Calculated properties

At the PET-OMat-S (machine-learned potential) level, monoclinic FeV₂NbTi₂ [C2/m] (biaxially strained by -3% in the (100) plane) shows an average volume per atom of 14.8 Å^3/atom.

At the r2SCAN level, triclinic Mn₂As₅P₃ [P1] shows an average volume per atom of 16.7 Å^3/atom.

At the HSE06 level, tetragonal RhPt₂Ni [P4/mmm] shows an average volume per atom of 14.0 Å^3/atom.

According to PET-OMAD-S (machine-learned potential), rhombohedral Sn₂Si₃C₄Ge [R3m] (P = 4.5 GPa) has an average volume per atom of 13.9 Å^3/atom.

According to PET-OMAD-S (machine-learned potential), CuGa3P2Se2 [P-4m2] has an average volume per atom of 20.8 Å^3/atom.

At the PET-MAD-S 1.6 (machine-learned potential) level, tetragonal cadmium diphosphide (CdP₂) [I4₁22] shows an average volume per atom of 22.6 Å^3/atom. Experiment gives CdP2 (Pna21) a volume of 23.07 Å³/atom (diffraction).

At the PBEsol level, orthorhombic Ru₂MoW₃ [Cmmm] shows an average volume per atom of 15.0 Å^3/atom.

At the PET-OMat-S+D3(BJ) (machine-learned potential) level, rhombohedral PSeBr [R3m] shows an average volume per atom of 23.8 Å^3/atom.

According to PBEsol, monoclinic CdMg₂Be₃Se₆ [C2] has an average volume per atom of 21.4 Å^3/atom.

According to r2SCAN, rhombohedral Zn₄BeSSe₄ [R3m] has an average volume per atom of 21.0 Å^3/atom.

According to r2SCAN, cubic CdMg₃Te₄ [P4̄3m] has an average volume per atom of 34.1 Å^3/atom.

At the HSE06+D3(BJ) level, monoclinic Mo₂ZrSe₈ [C2/m] shows an average volume per atom of 23.7 Å^3/atom.

According to BEEF-vdW, rhombohedral diarsenic trioxide (As₂O₃) [R3m] has an average volume per atom of 19.5 Å^3/atom. When As2O3 (P21/c) is measured, the volume is 16.56 Å³/atom (diffraction).

At the MACE-MPA-0 (machine-learned potential) level, tetragonal Ga₂AuTi [P4/mmm] shows an average volume per atom of 16.1 Å^3/atom.

According to HSE06, monoclinic Pb₂Cd₄Se₃STe₂ [C2] has an average volume per atom of 33.8 Å^3/atom.

At the HSEsol level, tetragonal Cu₈TiZrSc₂ [I4/mmm] shows an average volume per atom of 14.4 Å^3/atom.